{"compound": "tetragonal Fe2CoNi", "space_group": "P4/mmm, tetragonal", "method": "PBEsol", "volume [Å³ per atom]": 10.8}
{"compound": "hexagonal NbWS4", "space_group": "P-6m2, hexagonal", "method": "vdW-DF-cx", "volume [Å³ per atom]": 18.3}
{"compound": "tetragonal CaPbTi2O6", "space_group": "I-42m, tetragonal", "method": "MACE-MPA-0 (machine-learned potential)", "volume [Å³ per atom]": 12.1}
{"compound": "hcp La", "system": "(0001) plane strained biaxially by +1%", "method": "PBE", "volume [Å³ per atom]": 38.4, "measured": "unstrained La (Fm-3m): volume 37.03 Å³/atom (diffraction)"}
{"compound": "orthorhombic Cd3SSe2", "space_group": "Immm, orthorhombic", "method": "r2SCAN", "volume [Å³ per atom]": 22.1}
{"compound": "orthorhombic RuPtPdNi", "space_group": "Pmmm, orthorhombic", "method": "optB86b-vdW", "volume [Å³ per atom]": 13.7}
{"compound": "Pb2TiRuO6", "space_group": "P4/mmm", "method": "PBEsol", "volume [Å³ per atom]": 12.0}
{"compound": "trigonal YCoTeSe", "space_group": "P3m1, trigonal", "method": "LDA", "volume [Å³ per atom]": 19.6}
{"compound": "orthorhombic Pb2ZrTiO6", "space_group": "Pmm2, orthorhombic", "system": "(001) plane strained biaxially by +0.5%", "method": "MACE-MPA-0 (machine-learned potential)", "volume [Å³ per atom]": 14.7}
{"compound": "orthorhombic CrB4", "space_group": "Immm, orthorhombic", "method": "PET-OMAD-S (machine-learned potential)", "volume [Å³ per atom]": 7.3, "measured": "volume 7.45 Å³/atom (diffraction)"}
{"compound": "cubic ScPb2TaO6", "method": "r2SCAN", "volume [Å³ per atom]": 13.4}
{"compound": "LiCrSi2O6", "space_group": "C2/c", "system": "spins ferromagnetic", "method": "PBE", "volume [Å³ per atom]": 10.5, "measured": "LiCrSi2O6 (C2/c): volume 10.15 Å³/atom (335 K, diffraction)"}
{"compound": "orthorhombic Ca2PtZn", "space_group": "Amm2, orthorhombic", "system": "+0.8% [010] uniaxial strain", "method": "PBE", "volume [Å³ per atom]": 24.9}
{"compound": "tetragonal MgSn5O6", "space_group": "P4mm, tetragonal", "system": "(001) plane strained biaxially by +1.6%", "method": "PBE+D3(BJ)", "volume [Å³ per atom]": 17.6}
{"compound": "CaMgAsBr", "space_group": "Pmm2", "method": "PET-OMAD-S (machine-learned potential)", "volume [Å³ per atom]": 31.7}
{"compound": "Ni4GeSi3", "space_group": "P21", "system": "-1.5% biaxial strain in the (001) plane", "method": "PBE", "volume [Å³ per atom]": 12.6}
{"compound": "rhombohedral ordered SnS1.5Te0.5", "space_group": "R-3m, rhombohedral", "method": "PET-OMAD-S (machine-learned potential)", "volume [Å³ per atom]": 25.1}
{"compound": "hexagonal B6N5As", "space_group": "P-62m, hexagonal", "method": "LDA", "volume [Å³ per atom]": 10.0}
{"compound": "orthorhombic InB3N4", "space_group": "Imm2, orthorhombic", "system": "under 3 GPa pressure", "method": "r2SCAN+rVV10", "volume [Å³ per atom]": 10.5}
{"compound": "monoclinic ordered PbSe0.875Te0.125", "space_group": "C2/m, monoclinic", "system": "(100) plane strained biaxially by +1%", "method": "r2SCAN", "volume [Å³ per atom]": 30.4}
{"compound": "LiNbO3-type ZnGeO3", "system": "(0001) plane strained biaxially by +1%", "method": "PET-MAD-S 1.6 (machine-learned potential)", "volume [Å³ per atom]": 9.6}
{"compound": "tetragonal BaIn4Si3", "space_group": "P4/mmm, tetragonal", "system": "+2.4% [100] uniaxial strain", "method": "PET-MAD-S 1.6 (machine-learned potential)", "volume [Å³ per atom]": 25.7}
{"compound": "ZrTiCu2", "space_group": "Amm2", "system": "+1.6% biaxial strain in the (100) plane", "method": "PET-OMAD-S (machine-learned potential)", "volume [Å³ per atom]": 15.6}
{"compound": "CuPt-type In0.5Ga0.5As", "system": "(0001) plane strained biaxially by -1.5%", "method": "PBE", "volume [Å³ per atom]": 26.4}
{"compound": "orthorhombic AuBi4", "space_group": "Ccce, orthorhombic", "method": "r2SCAN", "volume [Å³ per atom]": 30.1}
{"compound": "tetragonal TaWC2", "space_group": "P4/mmm, tetragonal", "system": "(001) plane strained biaxially by +0.75%", "method": "PBEsol", "volume [Å³ per atom]": 10.7}
{"compound": "fcc Au", "system": "under 6 GPa pressure", "method": "PBEsol", "volume [Å³ per atom]": 16.5, "measured": "Au (Fm-3m) at ambient pressure: volume 16.88 Å³/atom (293 K, diffraction)"}
{"compound": "CaF2-type PtGa2", "method": "LDA", "volume [Å³ per atom]": 17.0, "measured": "volume 17.21 Å³/atom (diffraction)"}
{"compound": "tetragonal GeBiSbTe4", "space_group": "I-4m2, tetragonal", "method": "PBEsol", "volume [Å³ per atom]": 31.8}
{"compound": "cubic PtInSn", "space_group": "F-43m, cubic", "system": "+1.2% [001] uniaxial strain", "method": "PBEsol", "volume [Å³ per atom]": 22.0}
{"compound": "inverse spinel Cd2SnO4", "space_group": "Imma, orthorhombic", "method": "PBE", "volume [Å³ per atom]": 14.5, "measured": "Cd2SnO4 (Pbam): volume 12.51 Å³/atom (diffraction)"}
{"compound": "trigonal Sn2Si6C7Ge", "space_group": "P3m1, trigonal", "method": "GFN1-xTB (tight binding)", "volume [Å³ per atom]": 12.9}